Computed values

## CoAgSi<sub>2</sub> (space group Pmn2<sub>1</sub>, No. 31)
PET-OMat-S (machine-learned potential) results
ΔH<sub>f</sub>: 0.0 eV/atom

## Nb<sub>4</sub>Co<sub>7</sub>Cu (space group P2/m, No. 10)
SevenNet-0 (machine-learned potential) results
remark: without LO-TO splitting
highest Γ-point phonon frequency: 312 1/cm

## YSc<sub>4</sub>N<sub>5</sub> (space group C2/m, No. 12)
DFT-PBEsol results
average volume per atom: 12 Å³ per atom

## MnCdTe2 (space group R3m), at 2 GPa
WC results
remark: not the ground state
calculated electronic band gap: 0.0 eV
experiment: MnCdTe2 (alloy, F-43m) at ambient pressure: band gap 2.1 eV (293 K, optical absorption edge)

## Ta<sub>3</sub>FeS<sub>6</sub> (space group P6<sub>3</sub>22, No. 182)
DFT-HSE06 results
largest local spin magnetic moment μ<sub>spin</sub>: 1.327 Bohr magnetons

## CsCl-type TiRu
WC results
density of states within about 0.2 eV of the Fermi energy: 0.254 states/eV per atom
avg. Fermi velocity v<sub>F</sub>: 7.271 10⁵ m/s

## rutile TiO<sub>2</sub> (space group P4<sub>2</sub>/mnm, No. 136), uniaxially strained by +3% along [001], zero transverse strain
MACE-MPA-0 (machine-learned potential) results
E<sub>strained</sub> − E<sub>unstrained</sub>: 12.63 meV atom⁻¹
σ (uniaxial, tension positive): 12.37 GPa

## wurtzite MgO
DFT-PBEsol results
harmonic average of the effective mass of holes over crystal directions: 0.969 m₀
G<sub>Hill</sub>: 41.07 GPa
E<sub>Hill</sub>: 110.0 GPa
C11: 195.3 GPa
C12: 104.2 GPa
experiment: MgO (Fm-3m): shear modulus 131 GPa, Young's modulus 332 GPa (Kodak Irtran 5)